Simulation summary

* La2MoO6 in C2/c, temperature: 300: Boltzmann equation in PET-MAD, on a structure that the potential relaxed and DFT didn't mean lattice thermal conductivity at 300 K by the Boltzmann equation in a learned potential 1.32 W/(m K), lattice thermal conductivity in its best direction at 300 K by the Boltzmann equation in a learned potential 1.53 W/(m K), lattice thermal conductivity in its worst direction at 300 K by the Boltzmann equation in a learned potential 1.14 W/(m K), ratio of the best direction's lattice thermal conductivity to the worst's at 300 K by the Boltzmann equation in a learned potential 1.35, mean lattice thermal conductivity with one isotope of each element at 300 K by the Boltzmann equation in a learned potential 1.32 W/(m K), mean width of the phonons, as a share of their frequency, at 300 K by the Boltzmann equation in a learned potential 4.71 %
* InV7O18 in P1, No. 1, temperature: 300: Boltzmann equation in PET-OMat, on a structure that the potential relaxed and DFT didn't mean lattice thermal conductivity at 300 K by the Boltzmann equation in a learned potential 0.79 W/(m K), lattice thermal conductivity in its best direction at 300 K by the Boltzmann equation in a learned potential 0.96 W/(m K), lattice thermal conductivity in its worst direction at 300 K by the Boltzmann equation in a learned potential 0.61 W/(m K), ratio of the best direction's lattice thermal conductivity to the worst's at 300 K by the Boltzmann equation in a learned potential 1.56, mean lattice thermal conductivity with one isotope of each element at 300 K by the Boltzmann equation in a learned potential 0.79 W/(m K), mean width of the phonons, as a share of their frequency, at 300 K by the Boltzmann equation in a learned potential 7.65 %
* Cu2NiV2O7 in R-3c, No. 167, temperature: 300: Boltzmann equation in PET-OMat, on a structure that the potential relaxed and DFT didn't mean lattice thermal conductivity at 300 K by the Boltzmann equation in a learned potential 2.35 W/(m K), lattice thermal conductivity in its best direction at 300 K by the Boltzmann equation in a learned potential 2.35 W/(m K), lattice thermal conductivity in its worst direction at 300 K by the Boltzmann equation in a learned potential 2.35 W/(m K), ratio of the best direction's lattice thermal conductivity to the worst's at 300 K by the Boltzmann equation in a learned potential 1.00, mean lattice thermal conductivity with one isotope of each element at 300 K by the Boltzmann equation in a learned potential 2.36 W/(m K), mean width of the phonons, as a share of their frequency, at 300 K by the Boltzmann equation in a learned potential 3.63 %
* HfSe3 in P21/m, No. 11, temperature: 300: Boltzmann equation in PET-MAD, on a structure that the potential relaxed and DFT didn't mean lattice thermal conductivity at 300 K by the Boltzmann equation in a learned potential 3.61 W/(m K), lattice thermal conductivity in its best direction at 300 K by the Boltzmann equation in a learned potential 7.06 W/(m K), lattice thermal conductivity in its worst direction at 300 K by the Boltzmann equation in a learned potential 0.36 W/(m K), ratio of the best direction's lattice thermal conductivity to the worst's at 300 K by the Boltzmann equation in a learned potential 19.59, mean lattice thermal conductivity with one isotope of each element at 300 K by the Boltzmann equation in a learned potential 3.64 W/(m K), mean width of the phonons, as a share of their frequency, at 300 K by the Boltzmann equation in a learned potential 2.99 %
* K2MgSn in P63/mmc, No. 194, temperature: 300: Boltzmann equation in PET-MAD, on a structure that the potential relaxed and DFT didn't mean lattice thermal conductivity at 300 K by the Boltzmann equation in a learned potential 1.94 W/(m K), lattice thermal conductivity in its best direction at 300 K by the Boltzmann equation in a learned potential 2.25 W/(m K), lattice thermal conductivity in its worst direction at 300 K by the Boltzmann equation in a learned potential 1.30 W/(m K), ratio of the best direction's lattice thermal conductivity to the worst's at 300 K by the Boltzmann equation in a learned potential 1.73, mean lattice thermal conductivity with one isotope of each element at 300 K by the Boltzmann equation in a learned potential 1.96 W/(m K), mean width of the phonons, as a share of their frequency, at 300 K by the Boltzmann equation in a learned potential 2.60 %
* Cu3Cd2SbO6 in P63/mcm, No. 193, temperature: 300, grain: 50: Boltzmann equation in PET-MAD, on a structure that the potential relaxed and DFT didn't mean lattice thermal conductivity at 300 K by the Boltzmann equation in a learned potential 6.55 W/(m K), mean lattice thermal conductivity with one isotope of each element at 300 K by the Boltzmann equation in a learned potential 6.69 W/(m K), mean width of the phonons, as a share of their frequency, at 300 K by the Boltzmann equation in a learned potential 2.70 %, share of the lattice thermal conductivity that is tunnelling between modes at 300 K by the Boltzmann equation in a learned potential 3.95 %, share of the heat-carrying phonons' scattering that is by four-phonon collisions at 300 K by the Boltzmann equation in a learned potential 13.4 %, free path beyond which half of the heat is carried at 300 K by the Boltzmann equation in a learned potential 71.2 nm
* SrTeO3 in C2/m, temperature: 300: Boltzmann equation in PET-MAD, on a structure that the potential relaxed and DFT didn't mean lattice thermal conductivity at 300 K by the Boltzmann equation in a learned potential 0.93 W/(m K), lattice thermal conductivity in its best direction at 300 K by the Boltzmann equation in a learned potential 1.16 W/(m K), lattice thermal conductivity in its worst direction at 300 K by the Boltzmann equation in a learned potential 0.77 W/(m K), ratio of the best direction's lattice thermal conductivity to the worst's at 300 K by the Boltzmann equation in a learned potential 1.52, mean lattice thermal conductivity with one isotope of each element at 300 K by the Boltzmann equation in a learned potential 0.94 W/(m K), mean width of the phonons, as a share of their frequency, at 300 K by the Boltzmann equation in a learned potential 4.02 %
* AgCu2In3Se2S4 in P-4m2, No. 115, temperature: 300: Boltzmann equation in PET-MAD, on a structure that the potential relaxed and DFT didn't mean lattice thermal conductivity at 300 K by the Boltzmann equation in a learned potential 1.97 W/(m K), lattice thermal conductivity in its best direction at 300 K by the Boltzmann equation in a learned potential 2.35 W/(m K), lattice thermal conductivity in its worst direction at 300 K by the Boltzmann equation in a learned potential 1.19 W/(m K), ratio of the best direction's lattice thermal conductivity to the worst's at 300 K by the Boltzmann equation in a learned potential 1.98, mean lattice thermal conductivity with one isotope of each element at 300 K by the Boltzmann equation in a learned potential 1.98 W/(m K), mean width of the phonons, as a share of their frequency, at 300 K by the Boltzmann equation in a learned potential 3.80 %
* Ba3Ni2O6 in R-3c, No. 167, temperature: 300: Boltzmann equation in PET-OMat, on a structure that the potential relaxed and DFT didn't (remark: without scattering by spins) mean lattice thermal conductivity at 300 K by the Boltzmann equation in a learned potential 2.25 W/(m K), lattice thermal conductivity in its best direction at 300 K by the Boltzmann equation in a learned potential 2.26 W/(m K), lattice thermal conductivity in its worst direction at 300 K by the Boltzmann equation in a learned potential 2.22 W/(m K), ratio of the best direction's lattice thermal conductivity to the worst's at 300 K by the Boltzmann equation in a learned potential 1.02, mean lattice thermal conductivity with one isotope of each element at 300 K by the Boltzmann equation in a learned potential 2.25 W/(m K), lattice thermal conductivity along a at 300 K by the Boltzmann equation in a learned potential 2.26 W/(m K)
* CaCo2O4 in P2/m, No. 10, temperature: 300: Boltzmann equation in PET-MAD, on a structure that the potential relaxed and DFT didn't mean lattice thermal conductivity at 300 K by the Boltzmann equation in a learned potential 23.23 W/(m K), lattice thermal conductivity in its best direction at 300 K by the Boltzmann equation in a learned potential 32.68 W/(m K), lattice thermal conductivity in its worst direction at 300 K by the Boltzmann equation in a learned potential 10.42 W/(m K), ratio of the best direction's lattice thermal conductivity to the worst's at 300 K by the Boltzmann equation in a learned potential 3.14, mean lattice thermal conductivity with one isotope of each element at 300 K by the Boltzmann equation in a learned potential 23.48 W/(m K), mean width of the phonons, as a share of their frequency, at 300 K by the Boltzmann equation in a learned potential 0.86 %
* ordered Cd0.25Zn0.75S in I-42m, No. 121, temperature: 300: Boltzmann equation in PET-MAD, on a structure that the potential relaxed and DFT didn't mean lattice thermal conductivity at 300 K by the Boltzmann equation in a learned potential 13.32 W/(m K), lattice thermal conductivity in its best direction at 300 K by the Boltzmann equation in a learned potential 13.86 W/(m K), lattice thermal conductivity in its worst direction at 300 K by the Boltzmann equation in a learned potential 12.24 W/(m K), ratio of the best direction's lattice thermal conductivity to the worst's at 300 K by the Boltzmann equation in a learned potential 1.13, mean lattice thermal conductivity with one isotope of each element at 300 K by the Boltzmann equation in a learned potential 14.11 W/(m K), mean width of the phonons, as a share of their frequency, at 300 K by the Boltzmann equation in a learned potential 1.47 %
* CsV3Te2O12 in P63, No. 173, temperature: 300: Boltzmann equation in PET-MAD, on a structure that the potential relaxed and DFT didn't mean lattice thermal conductivity at 300 K by the Boltzmann equation in a learned potential 1.71 W/(m K), lattice thermal conductivity in its best direction at 300 K by the Boltzmann equation in a learned potential 1.74 W/(m K), lattice thermal conductivity in its worst direction at 300 K by the Boltzmann equation in a learned potential 1.65 W/(m K), ratio of the best direction's lattice thermal conductivity to the worst's at 300 K by the Boltzmann equation in a learned potential 1.06, mean lattice thermal conductivity with one isotope of each element at 300 K by the Boltzmann equation in a learned potential 1.77 W/(m K), mean width of the phonons, as a share of their frequency, at 300 K by the Boltzmann equation in a learned potential 1.81 %
* GaTe in P63/mmc, temperature: 300, grain: 50: Boltzmann equation in PET-MAD, on a structure that the potential relaxed and DFT didn't mean lattice thermal conductivity at 300 K by the Boltzmann equation in a learned potential 16.08 W/(m K), lattice thermal conductivity in its best direction at 300 K by the Boltzmann equation in a learned potential 23.34 W/(m K), lattice thermal conductivity in its worst direction at 300 K by the Boltzmann equation in a learned potential 1.57 W/(m K), ratio of the best direction's lattice thermal conductivity to the worst's at 300 K by the Boltzmann equation in a learned potential 14.85, mean lattice thermal conductivity with one isotope of each element at 300 K by the Boltzmann equation in a learned potential 16.83 W/(m K), mean width of the phonons, as a share of their frequency, at 300 K by the Boltzmann equation in a learned potential 0.63 %; vs measured: GaTe (C2/m): thermal conductivity = 8 W/(m K) (single crystal, 300 K, laser flash)
* Cs6LuScB4O12 in P1, No. 1, temperature: 300: Boltzmann equation in PET-MAD, on a structure that the potential relaxed and DFT didn't mean lattice thermal conductivity at 300 K by the Boltzmann equation in a learned potential 0.47 W/(m K), lattice thermal conductivity in its best direction at 300 K by the Boltzmann equation in a learned potential 0.57 W/(m K), lattice thermal conductivity in its worst direction at 300 K by the Boltzmann equation in a learned potential 0.34 W/(m K), ratio of the best direction's lattice thermal conductivity to the worst's at 300 K by the Boltzmann equation in a learned potential 1.69, mean lattice thermal conductivity with one isotope of each element at 300 K by the Boltzmann equation in a learned potential 0.47 W/(m K), mean width of the phonons, as a share of their frequency, at 300 K by the Boltzmann equation in a learned potential 6.65 %
* NaLuFeH6 in F-43m, temperature: 300: Boltzmann equation in PET-MAD, on a structure that the potential relaxed and DFT didn't mean lattice thermal conductivity at 300 K by the Boltzmann equation in a learned potential 10.88 W/(m K), lattice thermal conductivity in its best direction at 300 K by the Boltzmann equation in a learned potential 10.88 W/(m K), lattice thermal conductivity in its worst direction at 300 K by the Boltzmann equation in a learned potential 10.88 W/(m K), ratio of the best direction's lattice thermal conductivity to the worst's at 300 K by the Boltzmann equation in a learned potential 1.00, mean lattice thermal conductivity with one isotope of each element at 300 K by the Boltzmann equation in a learned potential 10.92 W/(m K), mean width of the phonons, as a share of their frequency, at 300 K by the Boltzmann equation in a learned potential 1.60 %
* Be3N2 in Pbcn, temperature: 300: Boltzmann equation in PET-MAD, on a structure that the potential relaxed and DFT didn't mean lattice thermal conductivity at 300 K by the Boltzmann equation in a learned potential 11.07 W/(m K), lattice thermal conductivity in its best direction at 300 K by the Boltzmann equation in a learned potential 13.46 W/(m K), lattice thermal conductivity in its worst direction at 300 K by the Boltzmann equation in a learned potential 8.47 W/(m K), ratio of the best direction's lattice thermal conductivity to the worst's at 300 K by the Boltzmann equation in a learned potential 1.59, mean lattice thermal conductivity with one isotope of each element at 300 K by the Boltzmann equation in a learned potential 11.07 W/(m K), mean width of the phonons, as a share of their frequency, at 300 K by the Boltzmann equation in a learned potential 2.47 %